When As4BrKO6 (P6/mmm) is measured, the volume is 17.91 Å³/atom (diffraction).
Q: What does PET-OMat-S (machine-learned potential) give for hexagonal As4BrKO6 (space group P6/mmm)?
A: The mean atomic volume is 19 Å^3/atom.

Q: What does r²SCAN give for tetragonal LaLiMgPd2 (space group I-4m2)?
A: The calculated band-gap energy is 0.0 eV.